Computed values

RbK₂Tl₃I₆ (C2/m, #12)
functional: DFT-HSE06
computed smallest direct gap: 3.847 eV
hole mass (harmonic mean over directions): 1.201 m_e

In₃GaTe₄, ultrathin sheet, -0.75% uniaxial strain along a shortest lattice vector
functional: HSE06@PBE
computed smallest direct gap: 2.050 eV

C₁₄H₁₄I₂N₂OZn (P1̄, #2)
functional: rMS-RPBEl
computed smallest direct gap: 2.211 eV

C₁₂F₈N₄S₂ (C2/m, #12)
functional: HSE06+D3(BJ)
computed smallest direct gap: 1.475 eV

AgAlTe2 (Pna21)
functional: DFT-HSE06
computed smallest direct gap: 2.192 eV
hole mass (harmonic mean over directions): 0.371 m_e
expt.: AgAlTe2 (I-42d): band gap = 2.27 eV (300 K, room-temperature measurement quoted from Tell et al.)

boron selenide (B₂Se₃) (P3₁21, #152)
functional: PBE0@PBE
computed smallest direct gap: 3.275 eV

C8H20Cu2I2N4S4 (P-1), +1.5% biaxial strain in the (010) plane
functional: DSH+SOC
computed smallest direct gap: 4.951 eV

AgCd2AlSe4 (Cm), +1.5% uniaxial strain along [100]
functional: GLLB-SC
computed smallest direct gap: 1.218 eV

MgHg3Se3Te (Amm2)
functional: DFT-HSE06
computed smallest direct gap: 0.429 eV
hole mass (harmonic mean over directions): 0.111 m_e

antimony selenobromide (SbSeBr) (P6₃mc, #186)
functional: HSE06+D3
computed smallest direct gap: 1.536 eV
shear modulus (Hill average): 10.53 GPa
Young's modulus (Hill average): 26.68 GPa
elastic constant C11: 58.78 GPa
elastic constant C12: 21.10 GPa
elastic constant C13: 6.73 GPa

Ba₆SSe₃Te₂ (C2/m, #12), -2.4% biaxial strain in the (100) plane
functional: DFT-HSE06
computed smallest direct gap: 2.444 eV
energy relative to the unstrained cell: 13.23 meV/atom
mean in-plane stress, positive in tension: -2.562 GPa

MgCdSe2 (P4/mmm)
functional: HISS
computed smallest direct gap: 1.872 eV
shear modulus (Hill average): 39.69 GPa
Young's modulus (Hill average): 100.5 GPa
elastic constant C11: 125.0 GPa
elastic constant C12: 44.42 GPa
elastic constant C13: 44.93 GPa

C₆H₇N₃OS (P2₁/c, #14), at 3 GPa
functional: DD-r2SCANH
computed smallest direct gap: 4.224 eV

Ta2SnO6 (C2/c), at 10 GPa
functional: DFT-HSE06
computed smallest direct gap: 2.919 eV
hole mass (harmonic mean over directions): 1.030 m_e

Bi2O3 (P-421c), +0.5% biaxial strain in the (001) plane
functional: DFT-HSE06
computed smallest direct gap: 2.646 eV
expt.: unstrained Bi2O3 (β, tetragonal, P-421c): band gap = 2.58 eV

SrPbTeO₆ (P312, #149)
functional: LDA (VWN)
computed smallest direct gap: 1.868 eV